Computed values

Q: What does GGA-PBEsol give for ordered AlP0.2As0.8 (space group I-4) ((001) in-plane biaxial strain of -3%)?
A: The lowest optical phonon at the zone centre (negative if imaginary) is 108.0 cm⁻¹.

Q: What does PET-OMat-S (machine-learned potential) give for CoPtTe2 (space group P-3m1)?
A: The lowest optical phonon at the zone centre (negative if imaginary) is 48.07 cm⁻¹.

Task: estimate the PBEsol+D3(BJ) result for ordered AlSe0.5S0.5 (space group R3m).
Answer: lowest optical phonon at the zone centre (negative if imaginary) 71.30 cm⁻¹

Task: estimate the PET-OMat-S (machine-learned potential) result for AgBiCuSn (space group P3m1).
Answer: lowest optical phonon at the zone centre (negative if imaginary) 66.93 cm⁻¹

Task: estimate the SevenNet-0 (machine-learned potential) result for Ti2TaNbSe8 (space group C2/m).
Answer: lowest optical phonon at the zone centre (negative if imaginary) -39.78 cm⁻¹

Q: What does GFN1-xTB (tight binding) give for B3AlN2As2 (space group P3m1)?
A: The lowest optical phonon at the zone centre (negative if imaginary) is 70.86 cm⁻¹.

Task: estimate the GFN1-xTB (tight binding) result for ordered AlP0.25As0.75 (space group Pmm2).
Answer: lowest optical phonon at the zone centre (negative if imaginary) 57.58 cm⁻¹

Task: estimate the MACE-MPA-0 (machine-learned potential) result for AgGeNaO3 (space group Pmm2).
Answer: lowest optical phonon at the zone centre (negative if imaginary) 37.65 cm⁻¹

Q: What does PBE+D3(BJ) give for ordered In0.5Al0.5Sb (space group P-4m2) (+1% [100] uniaxial strain, lateral dimensions fixed)?
A: The lowest optical phonon at the zone centre (negative if imaginary) is 48.62 cm⁻¹.

Q: What does SevenNet-l3i5+D3(BJ) (machine-learned potential) give for epsilon-indium monoselenide?
A: The lowest optical phonon at the zone centre (negative if imaginary) is 17.14 cm⁻¹.

Q: What does PET-OMat-S (machine-learned potential) give for Heusler Co2FeSn (space group Fm-3m)?
A: The lowest optical phonon at the zone centre (negative if imaginary) is 173.4 cm⁻¹.

Task: estimate the SevenNet-l3i5 (machine-learned potential) result for IrK4O6Ru (space group C2).
Answer: lowest optical phonon at the zone centre (negative if imaginary) 52.14 cm⁻¹

When SiO2 (P42/mnm) is measured, the refractive index is 1.799 (stishovite, at 589 nm, single value) and the size of the birefringence is 0.027 (stishovite, at 589 nm, uniaxial positive). When SiO2 (amorphous) is measured, the electronic permittivity is 2.13.
Task: estimate the GGA-PBEsol result for stishovite (silica) (space group P42/mnm).
Answer: lowest optical phonon at the zone centre (negative if imaginary) 216.7 cm⁻¹, mean electronic relative permittivity 3.466, long-wavelength refractive index (mean over directions) 1.862 and birefringence (extraordinary less ordinary index) 0.045

Task: estimate the GGA-PBE result for ScBiO3 (space group R3c).
Answer: lowest optical phonon at the zone centre (negative if imaginary) 82.35 cm⁻¹

Experimentally, Al2GaN3 (alloy, P63mc) has a refractive index of 2.211 (film, along c, prism coupling at 632.8 nm).
Q: What does GGA-PBEsol give for Al2GaN3 (space group P3m1) (at the lattice parameters of InAl2N3)?
A: The lowest optical phonon at the zone centre (negative if imaginary) is 149.0 cm⁻¹, the mean electronic relative permittivity is 5.397, the long-wavelength refractive index (mean over directions) is 2.323 and the birefringence (extraordinary less ordinary index) is 0.011.

Task: estimate the SevenNet-0 (machine-learned potential) result for O8Pb2TeW (space group I-4).
Answer: lowest optical phonon at the zone centre (negative if imaginary) 47.97 cm⁻¹

Task: estimate the PET-OMat-S (machine-learned potential) result for Sc2InB2N5 (space group R-3m).
Answer: lowest optical phonon at the zone centre (negative if imaginary) -802.8 cm⁻¹

Task: estimate the DFT-LDA result for K3Sb (potassium antimonide) (space group P63/mmc) ((0001) in-plane biaxial strain of +2%).
Answer: lowest optical phonon at the zone centre (negative if imaginary) 36.32 cm⁻¹

Q: What does MACE-MPA-0 (machine-learned potential) give for Sc3Al2N5 (space group Immm)?
A: The lowest optical phonon at the zone centre (negative if imaginary) is -72.32 cm⁻¹.

Task: estimate the GGA-PBEsol result for Al2CuPd (space group P-3m1) (at the lattice parameters of AuCuAl2).
Answer: lowest optical phonon at the zone centre (negative if imaginary) 130.5 cm⁻¹

Task: estimate the GGA-PBEsol result for AlGa3P4 (space group P-43m).
Answer: lowest optical phonon at the zone centre (negative if imaginary) 97.08 cm⁻¹

Q: What does GGA-PBE give for Co3Mn (space group Pm-3m) (at the lattice parameters of IrCo3)?
A: The lowest optical phonon at the zone centre (negative if imaginary) is 154.8 cm⁻¹.

Q: What does GFN1-xTB (tight binding) give for BN (boron nitride) (space group Fmm2) (pressurized to 2 GPa)?
A: The lowest optical phonon at the zone centre (negative if imaginary) is 625.5 cm⁻¹.

Q: What does revPBE+D3(BJ) give for InS (indium monosulfide) (space group C2/m) ((001) in-plane biaxial strain of +1%)?
A: The lowest optical phonon at the zone centre (negative if imaginary) is 43.70 cm⁻¹.

Q: What does PET-OMAD-S (machine-learned potential) give for ScGaGe (space group P63/mmc)?
A: The lowest optical phonon at the zone centre (negative if imaginary) is 71.75 cm⁻¹.

Task: estimate the PBE+D4 result for In3P2Sb (space group I-4m2).
Answer: lowest optical phonon at the zone centre (negative if imaginary) 35.74 cm⁻¹

Task: estimate the MACE-MPA-0 (machine-learned potential) result for Al2GaO6Y (space group Cm).
Answer: lowest optical phonon at the zone centre (negative if imaginary) 83.17 cm⁻¹

Q: What does r2SCAN meta-GGA give for HfSe2 (space group P21/c)?
A: The lowest optical phonon at the zone centre (negative if imaginary) is 51.57 cm⁻¹.

Task: estimate the GFN1-xTB (tight binding) result for AlGaInP3 (space group P3m1).
Answer: lowest optical phonon at the zone centre (negative if imaginary) 35.33 cm⁻¹

Q: What does DFT-LDA give for AsBrNaY (space group R3m) ((0001) in-plane biaxial strain of +1%)?
A: The lowest optical phonon at the zone centre (negative if imaginary) is 74.03 cm⁻¹ and the mean electronic relative permittivity is 6.802.

In the lab, unstrained ZnS (wurtzite, P63mc) shows a size of the birefringence of 0.004 (single crystal, at 1400 nm). In the lab, unstrained ZnS (zincblende, F-43m) shows an electronic permittivity of 5 and a refractive index of 2.37 (average index).
Q: What does DFT-LDA give for cubic zinc sulfide ((001) in-plane biaxial strain of -2%)?
A: The lowest optical phonon at the zone centre (negative if imaginary) is 296.5 cm⁻¹, the mean electronic relative permittivity is 6.132, the long-wavelength refractive index (mean over directions) is 2.476 and the birefringence (extraordinary less ordinary index) is 0.038.

Q: What does GGA-PBEsol give for Cd2MgS3 (space group P3m1)?
A: The lowest optical phonon at the zone centre (negative if imaginary) is 38.73 cm⁻¹, the mean electronic relative permittivity is 5.466 and the long-wavelength refractive index (mean over directions) is 2.338.